DFT results

We ran HSE06 on the Pd-Ni-Cu-In compound PdNiCuIn (P-1, No. 2) and found that its volume is 14.3 Å³ per atom.

When the silver manganese indium telluride AgMn$_2$InTe$_4$ (I-42m, No. 121) ((001) in-plane biaxial strain of +1.5%) is calculated with HSE06, the volume is 33.6 Å³ per atom.

We ran SCAN on Sc2AlN3 (P-3m1) (-0.5% biaxial strain in the (0001) plane) and found that its volume is 10.3 Å³ per atom.

We ran optB88-vdW on the Pt-Au compound Pt$_5$Au (P4/mmm, No. 123) and found that its volume is 16.1 Å³ per atom.

We ran r2SCAN+SOC on Sr2Zn (I4/mmm) and found that its volume is 37.3 Å³ per atom.

When the barium magnesium silicide BaMgSi (Pnma, No. 62) is calculated with PET-OMAD-S (machine-learned potential), the volume is 26.7 Å³ per atom. When BaMgSi (P4/nmm) is measured, the volume is 27.88 Å³/atom (diffraction).

When the Pt-Pd compound Pt$_3$Pd (I4/mmm, No. 139) ((001) in-plane biaxial strain of -1.5%) is calculated with AM05, the volume is 14.6 Å³ per atom.

We ran PBEsol on ZnIn$_4$N$_4$S (R3m, No. 160) ((0001) in-plane biaxial strain of -2%) and found that its volume is 15.7 Å³ per atom.